First-principles data

## Ga<sub>5</sub>InP<sub>4</sub>Sb<sub>2</sub> (space group Pmm2)
GW (G0W0@r2SCAN) results
calculated smallest valence-to-conduction band gap at the same k-point: 1.141 eV

## HfP2O6F2 (space group P-3m1)
SevenNet-l3i5+D3(BJ) (machine-learned potential) results
average volume per atom: 14.1 Å3/atom

## BaScRhO<sub>6</sub> (space group P-31c), -1% (0001) biaxial strain
HSE06 results
calculated energy gap: 0.00 eV

## Pt<sub>6</sub>AgAu (space group P4/mmm), +3% (001) biaxial strain
WC results
DOS within ~0.2 eV of E<sub>F</sub>: 0.953 states/eV per atom

## La<sub>4</sub>Sn<sub>2</sub>O (space group I4/mmm)
HSE06 results
calculated energy gap: 0.00 eV

## Ag<sub>2</sub>ZnSiO<sub>4</sub> (space group I-4)
BEEF-vdW results
remark: doubtful: it includes the strain energy of another functional's geometry
ΔE<sub>f</sub>: -1.48 eV per atom

## Te<sub>2</sub>AsPCl<sub>2</sub> (space group Cm)
OFR2 results
calculated energy gap: 0.79 eV

## Kr (space group Fm-3m), at a pressure of 2 GPa
mBEEF results
average electron effective mass: 0.44 mₑ
experimental value: Kr (solid, Fm-3m) at ambient pressure: electron mass 0.5 m_e (from Wannier series of methyl iodide impurity, impurity absorption spectra)

## VTi<sub>2</sub>Si<sub>2</sub>C<sub>5</sub> (space group P3m1), at the lattice parameters of NbTi<sub>2</sub>Si<sub>2</sub>C<sub>5</sub>
HSE06 results
net magnetization: 0.10 μ_B/atom

## Y<sub>5</sub>Zr<sub>3</sub>N<sub>8</sub> (space group R-3m)
r²SCAN results
ΔE<sub>f</sub>: -1.99 eV per atom

## Fe<sub>6</sub>InSi (space group R-3m)
PET-OMat-S (machine-learned potential) results
second-order elastic constant C<sub>44</sub>: 46.12 GPa
Poisson's ratio from the Hill-averaged bulk and shear moduli: 0.329
v<sub>L</sub> (polycrystal): 4.906 km/s
polycrystalline shear wave velocity: 2.478 km/s
elastic Debye temperature θ<sub>D</sub>: 358.8 K

## PbH3BrClF (space group Pnma)
r2SCAN+rVV10 results
hole effective mass m<sub>h</sub>* harmonically averaged over directions: 2.514 mₑ

## Ni7Cu2 (space group C2/m)
MACE-MPA-0 (machine-learned potential) results
bulk modulus B: 183 GPa

## SmPt2Zn2 (space group P4/mmm)
PBEsol results
average volume per atom: 18.7 Å3/atom

## AmOCl (space group P4/nmm), +2.25% uniaxial strain along [110]
PBEsol results
average transverse strain: -0.714 %

## In2Ga2SnO8 (space group C2/m)
r²SCAN results
remark: doubtful
hole effective mass m<sub>h</sub>* harmonically averaged over directions: 0.893 mₑ

## Co<sub>4</sub>Pd<sub>5</sub>PtNi<sub>2</sub> (space group P1), P1 site ordering, fraction of unlike pairs = 40%
WC results
net magnetization: 0.90 μ_B/atom

## C<sub>8</sub>H<sub>12</sub>S<sub>4</sub> (space group P-1)
TASK results
remark: doubtful
hole effective mass m<sub>h</sub>* harmonically averaged over directions: 2.639 mₑ

## Ru<sub>7</sub>Al (space group Fm-3m), shear strain of +2.25% between the [110] and [001] directions
N12 results
shear stress σ<sub>s</sub>: 3.960 GPa

## In<sub>2</sub>GaBAs<sub>4</sub> (space group I-42m)
PET-OMAD-S (machine-learned potential) results
Voigt–Reuss–Hill shear modulus: 33.98 GPa
Young's modulus (Voigt–Reuss–Hill average): 87.33 GPa
second-order elastic constant C<sub>11</sub>: 96.60 GPa
second-order elastic constant C<sub>12</sub>: 53.66 GPa
second-order elastic constant C<sub>13</sub>: 51.08 GPa
second-order elastic constant C<sub>33</sub>: 104.2 GPa

## InS (space group Fm-3m), at a pressure of 1.5 GPa
r²SCAN results
ρ<sub>calc</sub>: 5.565 g/cc
average distance from each atom to its closest neighbor: 2.798 angstrom
minimum distance from In to any other atom: 2.798 angstrom
experimental value: InS (orthorhombic, Pnnm) at ambient pressure: density 5.2 g/cm³ (298 K)

## C<sub>7</sub>H<sub>4</sub>I<sub>2</sub>O (space group P2<sub>1</sub>)
r2SCAN+D3(BJ) results
ΔE<sub>f</sub>: -0.09 eV per atom

## In2Ga4PSb5 (space group P3m1)
vdW-DF-cx results
calculated energy gap: 0.00 eV

## Al<sub>4</sub>NPAs<sub>2</sub> (space group P-4m2)
PBEsol results
193 nm extinction coefficient: 2.654

## MnCo4Pd4 (space group I4/mmm)
MACE-MPA-0 (machine-learned potential) results
lowest q = 0 optical phonon frequency ν<sub>opt</sub> (minus sign if imaginary): 75.03 cm-1

## MgHg4Zn2Se7 (space group Imm2)
SevenNet-l3i5+D3(BJ) (machine-learned potential) results
ΔE<sub>f</sub>: -0.45 eV per atom

## FeCu<sub>3</sub> (space group I4/mmm), at the lattice parameters of FeIr<sub>3</sub>
HSE03 results
net magnetization: 0.86 μ_B/atom

## Ti<sub>2</sub>PtPdGa<sub>2</sub> (space group P-6m2)
r²SCAN results
DOS within ~0.2 eV of E<sub>F</sub>: 0.590 states/eV per atom

## Co2NiAl (space group Fm-3m)
BEEF-vdW results
average volume per atom: 11.5 Å3/atom

## SrAl<sub>2</sub>PbO<sub>6</sub> (space group R32)
mBJ results
hole effective mass m<sub>h</sub>* harmonically averaged over directions: 2.415 mₑ

## Ca<sub>2</sub>LaNaSe<sub>4</sub> (space group Cmmm)
HSE06 results
ρ<sub>calc</sub>: 4.239 g/cc
average distance from each atom to its closest neighbor: 2.999 angstrom
unit-cell parameter a: 8.471 angstrom
lattice parameter b: 12.04 angstrom
unit cell dimension c: 4.284 angstrom
average Na-site bond length (6 nearest neighbors): 3.035 angstrom

## TiB (space group Pnma), -2.4% biaxial strain in the (010) plane
PBEsol results
average volume per atom: 10.0 Å3/atom
experimental value: unstrained TiB (Pnma): volume 10.67 Å³/atom (diffraction)